PBEsol run on W2RbO6 [Fm-3m], -1.5% biaxial strain in the (001) plane finished: atomic volume = 13 Å³ per atom
PBE run on 1H-AlCaSi, +1% biaxial strain in the (0001) plane (remark: without LO-TO splitting) finished: highest optical phonon frequency at Γ = 427 cm⁻¹
PBEsol run on SiGe [P-3m1], -1.2% biaxial strain in the (0001) plane finished: length of lattice vector a = 3.869 Å, lattice parameter c = 12.97 Å, ρ_calc = 3.979 g/cm3, average nearest-neighbor distance = 2.379 Å, distance from germanium to the closest atom in its first coordination shell = 2.382 Å, distance from germanium to the furthest atom in its first coordination sphere = 2.459 Å
PET-OMat-S (machine-learned potential) run on CuAg2Co [Pmm2], +1.5% biaxial strain in the (001) plane finished: atomic volume = 15 Å³ per atom
PBEsol run on PdCd3 [Pm-3m] finished: length of lattice vector a = 4.161 Å, ρ_calc = 10.23 g/cm3, average nearest-neighbor distance = 2.942 Å
PBE+D3(BJ) run on HfZrNb2O8 [Pmm2] finished: atomic volume = 11 Å³ per atom
optB88-vdW run on GeBiSbSe4 [Cm] finished: calculated direct gap E_g,dir = 0.370 eV
PBE run on GaAlN2 [P3m1] (remark: doubtful: it includes the strain energy of another functional's geometry) finished: E_f = -0.8 eV per atom
vdW-DF-C09 run on Al4TaTi [Amm2], -3% uniaxial strain along [010], other dimensions held finished: density of electronic states g(E) within roughly 0.2 eV on either side of the Fermi level = 0.410 states/eV per atom
PET-OMat-S (machine-learned potential) run on NiFeB2 [I-4m2] finished: atomic volume = 8 Å³ per atom
LDA run on HgCd3Te4 [P-43m] finished: length of lattice vector a = 6.431 Å, ρ_calc = 6.544 g/cm3, average nearest-neighbor distance = 2.783 Å, distance from tellurium to the closest atom in its first coordination shell = 2.781 Å, distance from tellurium to the furthest atom in its first coordination sphere = 2.796 Å
PBE run on Sn3PbS4 [R-3m] finished: atomic volume = 26 Å³ per atom
PBE run on bct tin [I4/mmm], started as Immm finished: ρ_calc = 7.110 g/cm3, average nearest-neighbor distance = 3.317 Å, length of lattice vector a = 3.999 Å, lattice parameter c = 3.467 Å, shortest distance between tin and a neighbouring atom = 3.317 Å; vs experiment: a = 3.182, c = 5.831 Å (diffraction); Sn (β (white), I41/amd): density 7.31 g/cm³ (293 K)
PET-OMAD-S (machine-learned potential) run on Ti2C [Fd-3m] finished: atomic volume = 13 Å³ per atom
revPBE+U run on Fe3Ru3Gd2Si4 [P2/m] finished: density of electronic states g(E) within roughly 0.4 eV on either side of the Fermi level = 0.802 states/eV per atom, degree of spin polarisation around E_F = -36.63 %, max. atomic spin moment m_s = 7.002 Bohr magnetons
PBEsol run on zinc indium selenide [Fmm2] finished: ρ_calc = 5.471 g/cm3, average nearest-neighbor distance = 2.499 Å; vs experiment: ZnIn2Se4 (defect chalcopyrite, I-4): density 5.44 g/cm³
LDA run on Cd2AsCl, sheet (remark: doubtful) finished: work function Φ = 4.6 eV
rigid-ion Morse (force field) run on BaSr2Ti3O9 [P4/mmm], +1.6% biaxial strain in the (001) plane finished: atomic volume = 13 Å³ per atom
LDA run on MoWN2 [Pmm2], -0.75% uniaxial strain along [100] finished: atomic volume = 10 Å³ per atom
r2SCAN run on Ge2TeS [P4/mmm] finished: atomic volume = 23 Å³ per atom
PBEsol run on B1 magnesium oxide finished: E − E(R-3m) = -59.94 meV per atom
LDA run on cubic BaCl2 [Fm-3m], +0.5% uniaxial strain along [001] finished: atomic volume = 31 Å³ per atom; vs experiment: unstrained BaCl2 (Fm-3m): volume 32.95 Å³/atom (diffraction)
GFN1-xTB (tight binding) run on Ga3InN3As [Cm] finished: atomic volume = 16 Å³ per atom
GW (G₀W₀@PBE) run on selenium disulfide [C2], -2% biaxial strain in the (010) plane finished: calculated energy band gap = 2.0 eV
SevenNet-l3i5 (machine-learned potential) run on TiAl2SrO6 [I-42m] finished: atomic volume = 10 Å³ per atom
SCAN run on ScInNAs [P3m1] (remark: doubtful) finished: effective mass of electrons = 0.82 m_e
PBE+D3 run on strontium stannate [R-3], -3% uniaxial strain along [0001] finished: energy relative to the unstrained structure = 5.096 meV per atom, uniaxial normal stress (compression negative) = -3.519 GPa
PBE+D3(BJ) run on Cd2Li [P6/mmm], on the lattice of LiAg2 finished: density of electronic states g(E) within roughly 0.2 eV on either side of the Fermi level = 0.220 states/eV per atom, average v_F = 11.94 10⁵ m/s
MACE-MPA-0 (machine-learned potential) run on AlLa3 [Pm-3m] finished: bulk modulus K = 36 GPa
r2SCAN run on Ge2Bi2S5, 2D sheet finished: average nearest-neighbor distance = 2.719 Å, out-of-plane distance between the outermost atoms = 12.88 Å, length of lattice vector a = 3.937 Å, average distance from the Bi site to its 6 nearest neighbors = 2.847 Å
PBEsol run on In2SbBi [P21/m], +2.4% biaxial strain in the (001) plane, other dimensions held finished: average nearest-neighbor distance = 3.050 Å, distance from bismuth to the closest atom in its first coordination shell = 3.107 Å, distance from bismuth to the furthest atom in its first coordination sphere = 3.120 Å
PBEsol run on La3InO [Pm-3m], on the lattice of Pr3InO finished: average nearest-neighbor distance = 2.616 Å, average distance from the La site to its 2 nearest neighbors = 2.416 Å